Calculated properties

Q: What does DFT-r2SCAN give for Th3B2C3 in P2/m?
A: The cell parameter a is 3.741 Å, the b-axis length is 3.797 Å and the lattice parameter c is 9.249 Å.
When it is measured, a = 3.703 Å (single crystal, single-crystal X-ray diffraction, on the paper's own axes).

Q: What does DFT-PBEsol give for N_O in magnesite (magnesium carbonate) in R-3c (sublattice concentration 1/18)?
A: The cell parameter a is 4.658 Å, the lattice parameter c is 14.97 Å, the avg. dopant–NN distance is 1.312 Å and the relative variation of the volume per atom is 0.923 %.

Q: What does DFT-PBE give for Bi_Sn (next to 2 Au and 4 Cu) in AuCu3Sn4 in P2/m (sublattice concentration 1/16)?
A: The cell parameter a is 5.220 Å, the b-axis length is 4.266 Å, the lattice parameter c is 7.430 Å, the average distance from the impurity site to the 6 nearest atoms is 2.866 Å and the relative variation of the volume per atom is 1.047 %.

Task: estimate the DFT-PBEsol result for ScTiH4 in R-3m.
Answer: cell parameter a 3.211 Å and lattice parameter c 15.71 Å

Task: estimate the DFT-PBEsol result for C_N (site 4 of 5) in Ta2CrV2N5 in P3m1 (6.67% C doping).
Answer: cell parameter a 2.818 Å, lattice parameter c 13.53 Å, average distance from the impurity site to the 6 nearest atoms 2.134 Å and relative variation of the volume per atom 0.365 %

Task: estimate the DFT-PBEsol result for CSi5 in I-4m2.
Answer: cell parameter a 3.569 Å, lattice parameter c 15.41 Å, density ρ 2.579 g/cm³, mean NN distance 2.161 Å and mean C–neighbor distance (4 nearest neighbors) 2.037 Å

Q: What does DFT-PBEsol give for Zn_Cu (9-fold site) in Cu2Sb (dicopper antimonide) in P4/nmm (sublattice concentration 1/16)?
A: The cell parameter a is 3.988 Å, the lattice parameter c is 6.016 Å, the average distance from the impurity site to the 9 nearest atoms is 2.713 Å and the relative variation of the volume per atom is 1.419 %.

Task: estimate the DFT-r2SCAN result for HfTiSi2 in Pmn21.
Answer: cell parameter a 3.700 Å, b-axis length 6.686 Å and lattice parameter c 5.124 Å